{"formula": "tetragonal Sn2Ta", "sg": "No. 140", "xc": "PET-OMat-S (machine-learned potential)", "volume [Å³ per atom]": 22.9, "experiment": "Sn2Ta (Fddd): volume = 22.04 Å³/atom (diffraction)"}
{"formula": "trigonal AgMg6Pt2", "sg": "No. 164", "xc": "WC", "density of states within about 0.2 eV of the Fermi level [states/eV per atom]": 0.350}
{"formula": "α-MnO4S", "xc": "mBJ", "mean electron effective mass [electron masses]": 1.86}
{"formula": "tetragonal Ag2BeSiTe4", "sg": "No. 82", "xc": "LAK", "volume [Å³ per atom]": 29.8}
{"formula": "monoclinic Be2Se3Zn(010) surface", "sg": "No. 9", "case": "d_slab = 5.6 Å", "xc": "HSE06", "ionization potential [eV]": 6.45}
{"formula": "tetragonal PdSc2Zr", "sg": "No. 123", "xc": "TM", "density of states within about 0.2 eV of the Fermi level [states/eV per atom]": 1.119, "mean Fermi velocity [10⁵ m/s]": 2.921}
{"formula": "cubic Au7Pd", "sg": "No. 225", "case": "silver replacing gold (next to 12 Au), 14.3% Ag substitution", "xc": "r2SCAN", "lattice constant a [Å]": 8.182, "mean distance from the doped site to its 12 nearest neighbours [Å]": 2.893, "change in volume per atom [%]": -0.272}
{"formula": "orthorhombic Cu3MgNi3Sc5", "sg": "No. 44", "xc": "PET-OMat-S (machine-learned potential)", "shear modulus (Hill average) [GPa]": 39.12, "Young's modulus (Hill average) [GPa]": 103.0, "highest zone-centre vibration of the computed cell [cm⁻¹]": 264.7, "energy of mixing from MgSc5Cu6 and MgSc5Ni6 in the Immm structure [meV/atom]": -5.874, "Poisson's ratio (Hill average)": 0.317, "longitudinal speed of sound in a polycrystal [km/s]": 5.270}